Pb<sub>2</sub>Ge<sub>3</sub>C (space group Cm, #8) was studied in DFT-PBEsol, where its E<sub>form</sub> equals 0.58 eV per atom.
Within DFT (r2SCAN), AuHf<sub>4</sub>C<sub>2</sub>As (space group P-6m2, #187) is found to have an E<sub>form</sub> of -0.99 eV per atom.
Ta<sub>2</sub>TiNaO<sub>6</sub> (space group Fm-3m, #225) was studied in DFT-PBEsol, where its E<sub>form</sub> equals -2.36 eV per atom.
K3Ba6SbAs2O3 (space group C2/m) was studied in hybrid DFT (HSE06), where its E<sub>form</sub> equals -1.56 eV per atom.
Mn<sub>4</sub>Cr<sub>3</sub> (space group I4/mmm, #139) was studied in DFT-PBEsol, where its E<sub>form</sub> equals 0.04 eV per atom.
Within DFT (r2SCAN), Ag5FI4 (space group I4/mmm) is found to have an E<sub>form</sub> of -0.46 eV per atom.
ZnAg<sub>2</sub>La<sub>4</sub>Mg (space group R-3m, #166) was studied in r2SCAN+D3(BJ), where its E<sub>form</sub> equals -0.21 eV per atom.
Within vdW-DF, InTeF (space group P-1, #2) (remark: doubtful: it includes the strain energy of another functional's geometry) is found to have an E<sub>form</sub> of -1.32 eV per atom.
PbAu<sub>2</sub>Sb (space group P4/mmm, #123) was studied in RPA@r2SCAN, where its E<sub>form</sub> equals 0.02 eV per atom.
UPTe (space group I4/mmm, #139) was studied in PET-OMat-S (machine-learned potential), where its E<sub>form</sub> equals -0.78 eV per atom.
Within DFT (r2SCAN), Ba2TlNbO6 (space group C2/m) is found to have an E<sub>form</sub> of -2.65 eV per atom.
SbAlBP3 (space group Imm2) was studied in DFT (r2SCAN), where its E<sub>form</sub> equals -0.02 eV per atom.
Within rSCAN, TaMg<sub>2</sub>O<sub>3</sub> (space group P-3m1, #164) is found to have an E<sub>form</sub> of -2.56 eV per atom.
Within RPA@r2SCAN, Pt2Al (space group P63/mmc) is found to have an E<sub>form</sub> of -0.83 eV per atom. When Pt2Al (Pmma) is measured, the formation enthalpy is -264 kJ/mol (quoted from the de Boer 1988 and Pretorius 1991 compilations).
Within MACE-MPA-0 (machine-learned potential), Au<sub>5</sub>Co (space group P4/mmm, #123) is found to have an E<sub>form</sub> of 0.10 eV per atom.
Lu<sub>3</sub>Si<sub>5</sub>N<sub>9</sub>O (space group Pbcm, #57) was studied in optB88-vdW (remark: doubtful: it includes the strain energy of another functional's geometry), where its E<sub>form</sub> equals -1.70 eV per atom.